Simulation summary

## Ti<sub>3</sub>TaNb<sub>2</sub>Mo<sub>3</sub>Al<sub>3</sub> (space group No. 35)
HSE results
theoretical energy gap: 0.00 eV

## Cd<sub>3</sub>Zn<sub>3</sub>S<sub>2</sub>Te<sub>4</sub> (space group No. 8), +1.5% biaxial strain parallel to (001), zero out-of-plane strain
LC-ωPBE results
theoretical energy gap: 5.87 eV

## YAgSeS (space group No. 156), -1% biaxial strain parallel to (0001)
r²SCAN results
theoretical energy gap: 2.05 eV

## LaAu<sub>2</sub>InO<sub>4</sub> (space group No. 164)
B3PW91 results
theoretical energy gap: 1.76 eV

## AgAlSe<sub>2</sub> (space group No. 156), -0.75% strain applied along the [1-100] axis
evGW0@r2SCAN results
theoretical energy gap: 2.06 eV
measured: unstrained AgAlSe2 (chalcopyrite, I-42d): band gap 2.55 eV

## RhAgCu<sub>4</sub> (space group No. 123)
rev-vdW-DF2 results
theoretical energy gap: 0.00 eV

## GeSi<sub>2</sub> (space group No. 156), -2.4% strain applied along the [0001] axis
HSE results
theoretical energy gap: 0.89 eV

## ZrTi<sub>2</sub>Se<sub>6</sub> (space group No. 148), +4.5% biaxial strain parallel to (0001), zero out-of-plane strain
HSE06+D3(BJ) results
theoretical energy gap: 0.32 eV

## Sn<sub>2</sub>Si<sub>2</sub>CGe<sub>3</sub> (space group No. 25)
HISS results
theoretical energy gap: 0.00 eV

## NaLiTa<sub>2</sub>S<sub>4</sub> (space group No. 164)
HSE results
theoretical energy gap: 1.05 eV

## Pt3Te2Se4 (space group Cm)
HSE06+D3(BJ) results
theoretical energy gap: 0.00 eV

## Pt3SO5 (space group R3)
TASK results
theoretical energy gap: 1.68 eV

## CdZnSSe (space group No. 115), keeping the MgZnSSe lattice
N12 results
theoretical energy gap: 1.44 eV
measured: Cd0.5Zn0.5S0.5Se0.5 (wurtzite, P63mc): band gap 2.43 eV (film, 300 K, optical transmission)

## CsTlZrF6 (space group P312)
B3PW91 results
theoretical energy gap: 6.88 eV

## Pb4SSeTe2 (space group R3m), under 3 GPa
HSE results
theoretical energy gap: 0.79 eV

## ordered Mg<sub>0.875</sub>Zn<sub>0.125</sub>O (space group No. 166)
sX-LDA results
theoretical energy gap: 5.36 eV